## PuSb2 (space group Cmce), (110) surface, 4.3 Å film
optPBE-vdW results
E_vac − EF: 4.29 eV

## ordered FeIrMnAl0.5Ga0.5 (space group P-4m2)
MACE-MPA-0 (machine-learned potential) results
mean atomic volume: 13.5 Å³ per atom

## Hf2NbAl (space group P4/mmm), neutral Nb on the Hf site (NbHf), relative to the pure elements, supercell of 32 atoms
DFT-PBEsol results
formation energy E_f: 0.09 eV

## In3GaAl3P7 (space group Cm), neutral P-site vacancy (VP) (site 3 of 7), 42-atom simulation cell
DFT-r2SCAN results
remark: doubtful
M_tot per cell: 1 μB

## TaMoRh3Co3 (space group P-6m2), neutral H in an interstitial position (H(i)), 24-atom simulation cell
HSE12 results
remark: doubtful: the result may have an error that comes from the set-up or the analysis
density of states within about 0.4 eV of the Fermi energy: 0.266 states/eV per atom

## Sr-åkermanite (distrontium magnesium disilicate) (space group P-421m)
GW (G0W0@r²SCAN) results
calculated maximum bandgap in the neighbourhood of the Fermi energy: 7.093 eV
calculated ε(lowest unoccupied) − ε(highest occupied): 7.093 eV
expt.: optical gap 7.0 eV (roughly, between 10 K and room temperature, from the excitation spectra of Eu²⁺)

## GeSi5 (001) (space group P2/c), 4.1-Å-thick slab passivated with hydrogen
SG4 results
VBM depth below vacuum: 5.56 eV

## Zr2NiP2 (11-20) (space group P63/mmc), 3.7 Å thick film
DFT-PBEsol results
E_vac − EF: 4.11 eV

## V3Mo2Ru (110) (space group P4/mmm), 8.5 Å thick film
DFT-r2SCAN results
avg. NN distance rNN: 2.542 angstrom
geometric slab thickness excluding atomic radii: 6.453 angstrom
min. internuclear distance: 2.446 angstrom

## Y2MnNi3Ga4 (space group P-4m2), neutral Ga vacancy (site 2 of 3), 30-atom cell
r²SCAN+rVV10 results
density of states within about 0.4 eV of the Fermi energy: 0.600 states/eV per atom
spin polarisation in the vicinity of the Fermi level: -2.38 %
largest on-site spin moment: 3.853 μB

## Ir3Fe2Ni2 (space group Cmcm)
PET-OMat-S (machine-learned potential) results
shear sound speed (polycrystalline): 2.804 km s⁻¹
Debye temperature ΘD from the average sound velocity: 397.1 K

## ZrCo2Ni4 (space group I4/mmm)
EAM (force field) results
frequency of the lowest Γ-point optical mode (negative values denote imaginary frequencies): 98.91 cm-1

## Nb4W3Mo4, (110) surface slab, thickness t ≈ 9 Å (ordered-cell indices), Co substitution at the outermost W sites
DFT-PBEsol results
E_vac − EF: 4.20 eV

## Mg2ZnO3, (001) surface slab, ~13 Å thick ({100} of the parent cubic lattice), outermost Zn replaced by Hg
HSE12s results
calculated minimum direct band gap: 0.950 eV

## PtAuAl4 (space group P4/mmm), Cd replacing Al (CdAl), 1-in-16 replacement
AM05 results
density of states within about 0.4 eV of the Fermi energy: 0.359 states/eV per atom

## ZrSnS4 (space group Cm), isolated sheet, N = 4 layers
HSE06+D3 results
avg. NN distance rNN: 2.545 angstrom
separation of the outermost nuclei along the surface normal: 21.30 angstrom
avg. interlayer spacing: 6.129 angstrom